Benchmark for C5H7N3O2 (P-1)

Volume
- experiment: 9.54 Å³/atom (293 K, diffraction)
- calculated, r²SCAN+rVV10: 8.68 Å³/atom